First-principles data

SevenNet-0 (machine-learned potential) gives cubic Ce2CoZrO6 (Fm-3m) a volume of 13.0 Å³ per atom.
GGA-PBE gives tetragonal Ti2N2O (I4/mmm) an elastic Debye temperature of 511.8 K.
DFT-LDA gives hexagonal Hg3Ga (P63/mmc) a density of states within about 0.2 eV of the Fermi level of 0.298 states/eV per atom.
DFT-LDA predicts that cubic CsRbPtI6 (F-43m) has a theoretical band gap of 0.25 eV.
PBEsol+D3(BJ) predicts that alpha-hexaboron monoxide has a volume of 7.2 Å³ per atom. In experiments on B6O (R-3m), the volume is 7.34 Å³/atom (diffraction).
PBE+D3(BJ) gives orthorhombic WMo2VS8 (Pmm2) a lattice constant a of 3.149 Å, a lattice constant b of 11.87 Å, a lattice constant c of 5.461 Å, a density of 5.557 g/cm³, a mean distance to the nearest neighbour of 2.375 Å and a shortest distance from V to its first shell of neighbours of 2.338 Å.
r2SCAN meta-GGA gives WNi3GeSi3 (Pm) a volume of 13.0 Å³ per atom.
AM05 predicts that AgAuS (Pnma) has a formation energy of 0.12 eV per atom.